Simulation summary

* 2H-Ge0.5Si0.5: r2SCAN+rVV10 formation energy per atom 0.03 eV per atom
* lanthanum ruthenium telluride (La32RuTe23) (I-4): r2SCAN+rVV10 cell volume per atom 31.5 A^3/atom
* thallium strontium chloride (TlSrCl3) (Pnma): r2SCAN+rVV10 cell volume per atom 31.2 A^3/atom
* C6Ga3Hf9InSbZr (P3m1): r²SCAN bulk modulus B 140 GPa
* rubidium gallium telluride (RbGaTe2) (C2/c): r2SCAN+rVV10 crystal density 4.62 g/cm^3, energy relative to competing phases -59 meV/atom, cohesive energy 3.07 eV per atom
* tantalum palladium telluride (Ta6PdTe) (Cmcm): r²SCAN bulk modulus B 141 GPa
* HfO2 (Pbcn): HSE06 calculated min. direct gap 6.45 eV, crystal density 9.49 g/cm^3, energy relative to competing phases 22 meV/atom; vs experimental value: HfO2 (monoclinic, P21/c): smallest direct gap = 5.61 eV (powder, 300 K, diffuse reflectance); HfO2 (phase not stated): density = 10.108 g/cm³ (X-ray diffraction)
* gadolinium bismuth oxide (Gd9BiO15) (P-1): r²SCAN (remark: the magnetic order is undecided) maximum on-site magnetic moment 6.84 μB, μ_0M_s 0.00 T, E(lowest non-FM order) − E(FM) -4 meV per magnetic atom
* sodium copper arsenide (Na2CuAs) (Cmcm): r²SCAN electronic contribution to the dielectric constant from r2SCAN 9.42
* Rh3SbTe2 (10-10) (P63/mmc): r2SCAN+rVV10 E_surf 0.94 J/m^2
* thallium barium indium oxide (TlBa4In3O10) (Pma2), (111)-oriented surface: r²SCAN E_surf 0.99 J/m^2
* calcium cobalt platinum antimonide (CaCoPt5Sb) (P4/mmm): r²SCAN bulk modulus B 166 GPa
* cesium rubidium carbide (Cs3Rb2C6) (C2221): r2SCAN+rVV10 formation energy per atom 0.00 eV per atom
* potassium cadmium oxide (K2CdO2) (Pbcn): r²SCAN formation energy per atom -1.30 eV per atom
* AsCd7GdSe8Te7Zn8 (Cm): r2SCAN+rVV10 formation energy per atom -0.68 eV per atom
* silver indium gallium oxide (AgIn7Ga24O48) (P1): HSE06 cell volume per atom 11.4 A^3/atom